Computed values

Q: What does rev-vdW-DF2 give for TiSn₂S₆ (P3̄1m)?
A: The volume is 21.9 Å^3/atom.

Task: estimate the HSE06+D3 result for SeO₂ (Cc).
Answer: volume 16.8 Å^3/atom
As measured, SeO2 (P42/mbc) has a volume of 14.58 Å³/atom (139 K, diffraction).

Task: estimate the optB88-vdW result for Sc5SeTe4 (R-3m).
Answer: near-Fermi-level density of states (DOS, window half-width ≈ 0.2 eV) 0.776 states/eV per atom

Task: estimate the SevenNet-0 (machine-learned potential) result for MgLa2 (I4/mmm) (remark: doubtful: it relaxed to a cell whose proportions differ from the given one's by over 8%).
Answer: C44 8.64 GPa, ν_H 0.425, longitudinal acoustic velocity (polycrystalline average) 2.801 km s⁻¹, shear sound speed (polycrystalline) 1.011 km s⁻¹ and Debye temperature from elastic wave velocities 106.2 K

Q: What does HSE06 hybrid DFT give for Mo₆AlSi (P4/mmm) (fixed Fe₆AlSi cell) (remark: doubtful: it relaxed to a cell whose proportions differ from the given one's by over 8%)?
A: The computed band gap is 0.00 eV.

Q: What does DFT (PBEsol) give for NaAlSiTe4 (I-4)?
A: The lowest optical-branch frequency at the BZ center (negative for an imaginary mode) is 33.13 1/cm.

Q: What does vdW-DF3-opt2 give for rock-salt InN (Fm-3m) (at 1 GPa)?
A: The K_0 is 169 GPa.
As measured, InN (rocksalt, Fm-3m) at ambient pressure has a bulk modulus of 170 GPa.

Task: estimate the r2SCAN meta-GGA result for YAu2Cu3O6 (C2/m) (on the lattice of YBi2Cu3O6).
Answer: nearest-neighbor distance averaged over all atoms 1.925 Å and mean distance between the gold site and the 6 closest atoms 2.408 Å